Calculated properties

Ir₃Mn₂Mo in C2/m; PBEsol (remark: not the ground state); density of states within about 0.2 eV of the Fermi energy: 1.159 states/eV per atom; near-EF spin polarization: 0.10 %; G_VRH: 155.5 GPa; Hill-averaged Young's modulus: 383.6 GPa; maximum atom-resolved spin moment: 1.430 μ_B; νH: 0.234
NSc₆ in P3̄1m, fixed Sc₆O cell; r2SCAN; density of states within about 0.2 eV of the Fermi energy: 1.541 states/eV per atom
tantalum disulfide in R3̄m, P = 4 GPa; r²SCAN+D3(BJ); density of states within about 0.2 eV of the Fermi energy: 0.467 states/eV per atom; average vF: 5.660 10⁵ m/s
Ta4Ni in Fmmm; LDA; density of states within about 0.2 eV of the Fermi energy: 1.132 states/eV per atom
CuSi₂V₂ in P4/mbm; r²SCAN+rVV10; density of states within about 0.2 eV of the Fermi energy: 1.029 states/eV per atom
fluorite-type platinum dialuminide, +2% uniaxial strain parallel to [111]; WC; density of states within about 0.2 eV of the Fermi energy: 0.394 states/eV per atom; average vF: 9.899 10⁵ m/s
PtSn₄ in Ccce, +2.25% [010]/[001] shear strain; HSE06; density of states within about 0.2 eV of the Fermi energy: 0.236 states/eV per atom; E_strained − E_unstrained: 1.144 meV/atom; tangential stress: 0.624 GPa
AlAsIn₃N₃ in P3m1; HSE06; density of states within about 0.2 eV of the Fermi energy: 0.098 states/eV per atom
cubic perovskite BaNbO₃ in Pm3̄m, biaxially strained by +2% in the (110) plane; LDA; density of states within about 0.2 eV of the Fermi energy: 0.260 states/eV per atom
GaIr₃La₂Si₄ in P4̄m2; r2SCAN; density of states within about 0.2 eV of the Fermi energy: 0.584 states/eV per atom
Au2CuSb in P4/mmm; PBEsol; density of states within about 0.2 eV of the Fermi energy: 0.304 states/eV per atom; average vF: 8.223 10⁵ m/s
NpAl3 in Pm-3m, +1.5% uniaxial strain along [110]; LDA+SOC (remark: not the ground state); density of states within about 0.2 eV of the Fermi energy: 1.433 states/eV per atom; maximum atom-resolved spin moment: 2.884 μ_B; maximum on-site orbital magnetic moment (absolute value): 3.011 μ_B; vs lab value: unstrained NpAl3 (Pm-3m): ordered moment 1.3 μB (polycrystal, for Np, neutron diffraction and 237Np Mössbauer spectroscopy)
CuRu in Pm3̄m; HSEsol; density of states within about 0.2 eV of the Fermi energy: 0.775 states/eV per atom; average vF: 5.734 10⁵ m/s
Pt₅Ta in P6̄2m; SCAN; density of states within about 0.2 eV of the Fermi energy: 0.679 states/eV per atom
Ag₄AlCu₃ in I4/mmm; r²SCAN+rVV10; density of states within about 0.2 eV of the Fermi energy: 0.285 states/eV per atom
MnNi₃Pt₂ in Pmmm, P = 4 GPa; WC; density of states within about 0.2 eV of the Fermi energy: 1.376 states/eV per atom; near-EF spin polarization: -15.09 %; maximum atom-resolved spin moment: 3.275 μ_B
Pu4BiP3 in Pm-3m; HSE06; density of states within about 0.2 eV of the Fermi energy: 0.426 states/eV per atom; near-EF spin polarization: 92.49 %; maximum atom-resolved spin moment: 4.871 μ_B
NbNi₃ in P6₃/mmc; LAK; density of states within about 0.2 eV of the Fermi energy: 0.533 states/eV per atom
CoGeNiSc in F4̄3m, P = 15 GPa; r2SCAN; density of states within about 0.2 eV of the Fermi energy: 0.826 states/eV per atom; average vF: 2.949 10⁵ m/s
delta′-NbN in P63/mmc, -1.5% uniaxial strain along [11-20]; HSE06; density of states within about 0.2 eV of the Fermi energy: 0.132 states/eV per atom
inverse Heusler Mn2CoGe in F-43m; r2SCAN; density of states within about 0.2 eV of the Fermi energy: 1.148 states/eV per atom; average vF: 2.493 10⁵ m/s; near-EF spin polarization: -58.73 %; maximum atom-resolved spin moment: 3.055 μ_B
Mo₄Nb₂W₃ in P3̄m1; WC; density of states within about 0.2 eV of the Fermi energy: 0.428 states/eV per atom
PdSe2 in Pnnm; LDA; density of states within about 0.2 eV of the Fermi energy: 0.552 states/eV per atom
NbMnIrAl in F-43m; OFR2; density of states within about 0.2 eV of the Fermi energy: 0.067 states/eV per atom